formula, space group, case, functional, remark, conduction band minimum below the vacuum level [eV], measured
BaC2, C2/c, "(010) surface, 7.1 Å film", optB88-vdW, "doubtful: the cells may differ in a second way, such as a distortion that only some of them made, so their differences needn't come from the stated change", 2.26, -
Pb₂CdSe₂Te, P3̄m1, "(101̄0) surface plane, 11.1 Å thick film", PBEsol, -, 4.29, -
HfAuN (hafnium gold nitride), I4/mmm, "(100) surface plane, 3.9 Å thick film", PBEsol, -, 4.10, -
Rb2AuCl, R-3m, "(10-10) surface, 6.8 Å film", mBEEF, -, 3.09, -
PtSe₂ (platinum selenide), R3̄m, "freestanding sheet, number of layers: 1", r2SCAN+D3(BJ), -, 4.36, -
Sc₂CF₂, P3̄m1, "freestanding sheet, thickness of 4 layers", r2SCAN+D3(BJ), -, 3.73, -
BiSeI, P2₁/m, "freestanding sheet, thickness of 3 layers", HSE12, -, 4.46, "BiSeI (Pnma): electron affinity = 4.1 eV (film, UPS ionisation energy minus the measured optical gap)"
Ga₂AlB₂As₅, Cm, "(010) surface plane, 5.6 Å thick film", HISS, -, 4.82, -
InAlO3, -, "(100) film, about 10 Å thick (on the ordered crystal's own axes), with S for the outermost O", HSE06, -, 4.50, -
Be2HgZnTe4, P3m1, "(11-20) surface, 10.4 Å film", r2SCAN, -, 3.54, -
NaAlP₂Se₆, C2, "freestanding sheet, thickness of 3 layers", HSE12, -, 3.56, -
CaAg₂S₂ (calcium silver sulfide), P3̄m1, "(101̄1) surface plane, 9.5 Å thick film", WC, -, 3.68, -
In₅GaAs₂Sb₄, C2, "(100) surface plane, 6.7 Å thick film", HISS, -, 4.32, -
CaSn2Te3, Immm, "(100) surface, 11.2 Å film", PBEsol, -, 3.81, -
InAlSe₃ (indium aluminum selenide), -, "neutral V_Se defect (next to 3 Al) in a sheet, calculated in a cell of 45 atoms", HSE06, doubtful, 5.70, -
CsCaBr3, Cmcm, "(100) surface, 6.4 Å film", r2SCAN, -, 1.24, -
CsIO3, Pmn21, "(100) surface, 13.1 Å film", LDA, -, 2.83, -
CrS₂ (chromium sulfide), R3m, "freestanding sheet, thickness of 3 layers", HSE06+D3, doubtful, 4.82, -
chalcopyrite AgGaS2, I-42d, "(110) surface, 8.0 Å film", PBEsol, -, 4.21, -
AgBiOSe, P4/nmm, "(101) surface plane, 3.7 Å thick film", HSE06, -, 3.08, -
LaCrF6, Fm-3m, "(001) surface, 4.2 Å film", HSE06, -, 3.12, -
MnBr₂ (manganese bromide), P6₃mc, "freestanding sheet, thickness of 2 layers", HSE06, -, 3.28, -
CdHg4ZnS6, Cm, "(010) surface, 18.4 Å film", PBEsol, -, 5.16, -
AgAsO₃, R3̄, "(112̄0) surface plane, 9.8 Å thick film", HISS, -, 4.46, -
BaTeS3, Pnma, "(001) surface, 5.5 Å film", SG4, -, 2.69, -
CsCaI₃ (cesium calcium iodide), R3̄c, "(101̄0) surface plane, 7.5 Å thick film", PBEsol, -, 2.23, -
Li₂ZrO₃ (lithium zirconium oxide), Cmmm, "(010) surface plane, 9.5 Å thick film", LDA, -, 2.58, -
SrVO₃ (strontium vanadium oxide), P2₁/m, "(010) surface plane, 5.9 Å thick film", r2SCAN, -, 2.04, -
ordered Hg₀.₂₅Zn₀.₇₅Te, Cm, "(010) surface plane, 4.4 Å thick film", PBEsol+D3(BJ), -, 3.05, -
anatase TiO2, I41/amd, "(101) surface, 14.0 Å film", LDA, -, 5.35, "TiO2 (anatase, I41/amd): electron affinity = 4.1 eV (conduction band minimum relative to vacuum)"
ordered PbSe₀.₈Te₀.₂, I4/mmm, "(001) surface plane, 15.4 Å thick film", HISS, -, 3.81, -
NaAg2Cl3, I4/mmm, "(110) surface, 11.0 Å film", HISS, -, 3.01, -